We ran DFT-PBE on tetragonal CoGa3 in P42/mnm (uniaxially strained by -1.5% along [001]) and found that its volume is 15.9 Å³ per atom. Experiment gives unstrained CoGa3 (P42/mnm) a volume of 15.64 Å³/atom (diffraction).

When AsIn is calculated with SevenNet-l3i5 (machine-learned potential), the volume is 29.7 Å³ per atom. Experimentally, it has a volume of 27.79 Å³/atom (diffraction).

When monoclinic AlAs4Ga4P in Cm (biaxially strained by +2.25% in the (001) plane) is calculated with GFN1-xTB (tight binding), the volume is 23.8 Å³ per atom.

When orthorhombic IrRh in Pmmm (uniaxially strained by -0.5% along [001]) is calculated with DFT-r2SCAN, the volume is 14.0 Å³ per atom.